First-principles data

formula & symmetry & system & functional & energy of formation [eV per atom] & observed \\
\hline
Ca3Al2As4 & Pnnm & - & r2SCAN+rVV10 & -1.15 & - \\
C16 Zr$_{2}$Ni & I4/mcm, #140 & - & r²SCAN & -0.30 & formation enthalpy = -93.5 kJ/mol, or -0.323 eV per atom (by direct synthesis calorimetry) \\
Cd2Ga3P3Se2 & C2 & - & r2SCAN+rVV10 & -0.52 & - \\
orthorhombic Ga$_{2}$SiS$_{5}$ & C222$_{1}$, #20 & - & r2SCAN+rVV10 & -0.78 & - \\
rhombohedral CaVN$_{2}$ & R$\bar{3}$m, #166 & - & r²SCAN & -1.20 & - \\
Nb2Tc & I4/mmm & - & r²SCAN & -0.32 & - \\
monoclinic Sn$_{3}$Te$_{2}$S$_{10}$ & C2/m, #12 & - & r2SCAN+rVV10 & -0.27 & - \\
monoclinic MoAu$_{3}$P$_{2}$ & P2$_{1}$/m, #11 & spin polarization neglected & r2SCAN+rVV10 & -0.25 & - \\
monoclinic CoSnF$_{4}$ & P2$_{1}$, #4 & - & r2SCAN+U+rVV10 & -2.37 & - \\
rhombohedral Ni$_{3}$AlSn & R$\bar{3}$m, #166 & - & r²SCAN & -0.29 & - \\
monoclinic Ca$_{2}$NiAg & P2/m, #10 & - & r²SCAN & -0.17 & - \\
tetragonal Sr$_{5}$GeAs$_{2}$ & I4/mmm, #139 & - & r²SCAN & -0.78 & - \\
monoclinic Ca$_{2}$RuO$_{5}$ & P2$_{1}$/c, #14 & - & r2SCAN+rVV10 & -2.23 & - \\
tetragonal Y$_{3}$AlH$_{4}$ & P4/mmm, #123 & - & r²SCAN & -0.72 & - \\
zinc-blende InBi & - & - & r2SCAN+rVV10 & -0.04 & - \\
trigonal Ge$_{3}$SiTe$_{5}$ & P$\bar{3}$, #147 & - & r²SCAN & -0.07 & - \\
Sr3Y2Sb4 & P1 & - & r2SCAN+rVV10 & -1.26 & - \\
orthorhombic Zr$_{2}$Mo$_{3}$Si$_{4}$ & Pnma, #62 & - & r²SCAN & -0.73 & - \\
orthorhombic Fe$_{5}$PdGa$_{6}$ & Immm, #71 & - & r²SCAN & -0.13 & - \\
monoclinic Mg$_{2}$TaO$_{4}$ & Cm, #8 & spin polarization neglected & r²SCAN & -2.90 & - \\
monoclinic Sc$_{5}$CS$_{4}$ & C2/m, #12 & - & r²SCAN & -1.92 & - \\
orthorhombic HfSi$_{2}$N$_{4}$ & Pnma, #62 & - & r²SCAN & -1.35 & - \\
AuAlSi2 & Cmc21 & - & r²SCAN & -0.15 & - \\
triclinic Ta$_{2}$VN$_{5}$ & P$\bar{1}$, #2 & - & r²SCAN & -1.06 & - \\